First-principles data

Task: estimate the HSE06+D3 result for CCl3F3Si (No. 12).
Answer: lattice parameter a 11.88 angstrom, lattice constant b 9.379 angstrom, c-axis lattice parameter 6.328 angstrom, ρ 1.917 g cm⁻³, average nearest-neighbor distance 1.669 angstrom and angle between the a and c axes of the conventional cell 92.56 degrees
Measurements on CCl3F3Si (C2/m) find a = 11.644, b = 9.383, c = 6.227 Å (single crystal, single-crystal X-ray diffraction, on the paper's own axes).

Q: What does r²SCAN give for anticotunnite Mg2Si (at 4 GPa)?
A: The maximum first-shell bond length around silicon is 2.997 angstrom and the (V − V0)/V0 is -5.718 %.

Q: What does rev-vdW-DF2 give for FeI3In (No. 12) (remark: doubtful: the gap is so narrow that the bands may be crossed or inverted)?
A: The calculated VBM–CBM gap is 0.02 eV.

Q: What does MS-PBEl give for Al5CoNi4 (No. 123) (on the lattice of Ni4AgAl5)?
A: The N(E) within ~0.2 eV of EF is 0.454 states/eV per atom.

Q: What does WC give for AlAsIn4P4 (No. 160)?
A: The conduction-band effective mass is 0.06 m0.

Q: What does HSE give for Br2ClCs2ISn (No. 6)?
A: The ρ is 3.431 g cm⁻³, the average nearest-neighbor distance is 3.075 angstrom, the lattice parameter a is 8.580 angstrom, the lattice constant b is 4.669 angstrom, the c-axis lattice parameter is 8.579 angstrom and the angle between the a and c axes of the conventional cell is 95.64 degrees.

Task: estimate the GGA-PBEsol result for Ag2MgTi4Zn (No. 166).
Answer: volume 16.8 Å³/atom

Q: What does vdW-DF3-opt2 give for Sc3CuAu (P2/m)?
A: The N(E) within ~0.2 eV of EF is 1.068 states/eV per atom.

Q: What does GGA-PBEsol give for Mo2RhAl (P4/mmm)?
A: The volume is 14.6 Å³/atom.

Q: What does GGA-PBEsol give for Hf2Nb3Te4 (No. 8)?
A: The N(E) within ~0.2 eV of EF is 0.444 states/eV per atom.

Q: What does HSE give for Ag4Co3IrTe8 (R-3m) (-3% biaxial strain in the (0001) plane, other dimensions held)?
A: The calculated VBM–CBM gap is 0.00 eV.

Task: estimate the MACE-MPA-0 (machine-learned potential) result for BiC2ZnZr4 (No. 187).
Answer: incompressibility 108 GPa

Q: What does SCAN give for Lu2Mg2O5 (No. 194)?
A: The calculated smallest direct gap is 3.161 eV.

Q: What does HSE give for Ba2CdSeO6 (Fm-3m) (remark: doubtful)?
A: The directionally averaged hole effective mass (harmonic mean) is 1.532 m0.

Q: What does r²SCAN give for YHfSb (P4/nmm)?
A: The N(E) within ~0.2 eV of EF is 0.737 states/eV per atom, the Voigt–Reuss–Hill shear modulus is 46.72 GPa, the VRH-averaged elastic modulus E is 119.8 GPa, the elastic constant C11 is 129.9 GPa, the elastic constant C12 is 80.92 GPa and the elastic constant C13 is 59.27 GPa.

Task: estimate the optB86b-vdW result for GeSiTa (No. 151) (-2.4% uniaxial strain along [0001]).
Answer: N(E) within ~0.2 eV of EF 0.333 states/eV per atom